Simulation summary

- Au3Al (P63/mmc): DFT (r2SCAN) volume per atom 16.8 A^3/atom
- W3VC2N2 (R-3m): PET-OMat-S (machine-learned potential) volume per atom 10.1 A^3/atom
- SrZrO3 (Pnma): DFT (PBEsol) volume per atom 13.7 A^3/atom; vs experimental value: volume 13.79 Å³/atom (diffraction)
- NiGe (P63/mmc): BEEF-vdW volume per atom 14.5 A^3/atom; vs experimental value: NiGe (Pnma): volume 13.40 Å³/atom (diffraction)
- AlBN2 (R3m), under 3 GPa: PET-MAD-S 1.6 (machine-learned potential) volume per atom 8.1 A^3/atom
- Cs3OI (Pm-3m): DFT (PBEsol) volume per atom 39.2 A^3/atom
- PdAuAg (I4mm): optB88-vdW volume per atom 16.8 A^3/atom
- NbSb (P213): rSCAN volume per atom 20.0 A^3/atom
- Mg3HgS3Se (Cm): r2SCAN+SOC volume per atom 24.3 A^3/atom
- Ti3Mo2Pt (P4/mmm), at 2 GPa: DFT (r2SCAN) volume per atom 15.5 A^3/atom
- KNa2Au3SbP (R3m): DFT (PBEsol) volume per atom 24.3 A^3/atom
- HfTiSe3S (C2): r2SCAN+rVV10 volume per atom 23.1 A^3/atom
- Cd5SSe4 (I-4): PET-OMAD-S (machine-learned potential) volume per atom 27.4 A^3/atom
- RuCoGa2 (P4/mmm): PET-OMat-S (machine-learned potential) volume per atom 13.1 A^3/atom
- CuYGe (P63mc): DFT (PBEsol) volume per atom 18.3 A^3/atom
- Mg3Pt2PdGa3 (P-62m): AM05 volume per atom 16.6 A^3/atom